DFT results

formula  method  isotropic shear modulus [GPa]  isotropic Young's modulus [GPa]  isotropic Poisson's ratio  elastic constant C11 [GPa]  elastic constant C12 [GPa]  elastic constant C13 [GPa]  lab value
tellurobismuthite (Bi2Te3)  rVV10  18.0  45.3  0.257  64.4  17.9  21.4  shear modulus = 18 GPa (polycrystal, 300 K, resonant ultrasound), Young's modulus = 47 GPa (polycrystal, 300 K, resonant ultrasound), C11 = 68.47 GPa (single crystal, 300 K), C12 = 21.8 GPa (280 K, ultrasound), C13 = 27 GPa (280 K, ultrasound)
helvite (Be3Mn4Si3O12S)  optB88-vdW  42.9  115  0.336  160  94.3  94.3  -